Calculated properties

| Compound | Space group | System | lab value | Theory | Remark | Result |
|---|---|---|---|---|---|---|
| tetragonal BaO2 | I4/mmm | +2.4% biaxial strain in the (001) plane, other dimensions held | unstrained BaO2 (I4/mmm): highest zone-centre phonon = 843 cm⁻¹ (powder, Raman) | DFT-r2SCAN | without LO-TO splitting | ω_max(Γ) 907 cm^-1 |
| NaCl-type CsF | - | -2% biaxial strain in the (001) plane | unstrained CsF (Fm-3m): density = 4.64 g/cm³ (single crystal) | DFT-r2SCAN | - | mass density 4.780 g/cc; ⟨d_NN⟩ 2.947 angstrom; shortest center-to-vertex distance in the F coordination polyhedron 2.947 angstrom; maximum first-shell F–neighbour separation r_max 3.039 angstrom; out-of-plane strain normal to (001) 1.048 % |
| MgAl2O4 spinel | - | - | - | PBE+D3(BJ) | - | harmonic mean of the directional hole effective masses 2.292 m0 |
| rock-salt SrS | - | +4.5% biaxial strain in the (111) plane | unstrained SrS (Fm-3m): refractive index = 2.107 (at 589 nm, 298 K) | DFT-PBEsol | - | orientationally averaged refractive index in the long-wavelength limit 2.186; refractive index difference n_e − n_o -0.025 |
| cubic perovskite CsCdBr3 | Pm-3m | - | CsCdBr3 (P63/mmc): optical gap = 4.1 eV (experimental value quoted from earlier work) | DFT-PBEsol | - | computed lowest direct band-gap energy E_dir 1.097 eV |
| rock-salt PbSe | - | -3% uniaxial strain along [001] | unstrained PbSe (rocksalt, Fm-3m): smallest direct gap = 0.29 eV (300 K, direct) | DFT-PBEsol | doubtful: the gap is so narrow that the bands may be crossed or inverted | computed lowest direct band-gap energy E_dir 0.046 eV |
| AlB2-type NbB2 | P6/mmm, hexagonal | -2% uniaxial strain along [11-20] | unstrained NbB2 (AlB2 type, P6/mmm): a = 3.086, c = 3.318 Å; unstrained NbB2 (ε, hexagonal, P6/mmm): density = 7 g/cm³ (theoretical density) | DFT-PBEsol | - | c lattice constant 3.314 angstrom; mass density 7.042 g/cc; ⟨d_NN⟩ 1.981 angstrom; shortest center-to-vertex distance in the Nb coordination polyhedron 2.418 angstrom; maximum first-shell Nb–neighbour separation r_max 2.440 angstrom; mean transverse normal strain 0.482 % |
| SrMg3O4 | Pm-3m, cubic | - | - | DFT-PBEsol | - | Hill shear modulus 88.86 GPa; Young's modulus (Voigt–Reuss–Hill average) 216.5 GPa; ω_max(Γ) of the simulation cell 582.9 cm^-1; isotropic Poisson ratio (VRH) 0.218; polycrystalline longitudinal sound velocity 7.921 km s⁻¹; aggregate shear-wave velocity V_S 4.757 km s⁻¹ |
| ilmenite-type MgSnO3 | R-3, rhombohedral | - | - | DFT-PBEsol | - | bulk modulus B_0 152 GPa |
| B2 CoAl | Pm-3m | - | - | PET-MAD-S 1.6 (machine-learned potential) | - | atomic volume 11.2 Å³/atom |
| zinc-blende GeC | - | - | - | PET-OMAD-S (machine-learned potential) | - | aggregate shear-wave velocity V_S 4.896 km s⁻¹; elastic Debye temperature θ_D 704.0 K |
| LaMgBN | P4/nmm, tetragonal | - | - | DFT-PBEsol | - | frequency of the lowest Γ-point optical mode (negative values denote imaginary frequencies) 97.64 cm^-1; ab-plane electron-phonon resistivity at 300 K 18.57 μΩ-cm; phonon-limited electrical resistivity ρ_c at 300 K 86.50 μΩ-cm; total EPC strength λ 0.499; mean free path l_e of conduction electrons at 300 K 6.536 nm |
| GaAlP2 | P3m1, trigonal | - | - | PET-OMAD-S (machine-learned potential) | - | bulk modulus B_0 80 GPa |
| HfTi2N3 | P-3m1 | - | - | DFT-PBEsol | - | elastic stiffness coefficient c33 492.4 GPa; elastic stiffness coefficient c44 213.6 GPa; Drude plasma energy ħω_p averaged over directions 6.795 eV; ħω_p,ab 6.744 eV; Drude plasma energy ħω_p along the c axis 6.896 eV; direction-averaged resistivity scaling figure of merit (ρ_0λ) 7.886 10⁻¹⁶ Ω m² |
| alpha-AlF3 | R-3c, rhombohedral | at 10 GPa | - | PET-MAD-S 1.6+D3(BJ) (machine-learned potential) | without LO-TO splitting | ω_max(Γ) 711 cm^-1 |
| BeTe | F-43m | at 1.5 GPa | BeTe (F-43m) at ambient pressure: band gap = 2.8 eV (indirect) | GW (G0W0@PBE) | - | computed bandgap 2.76 eV |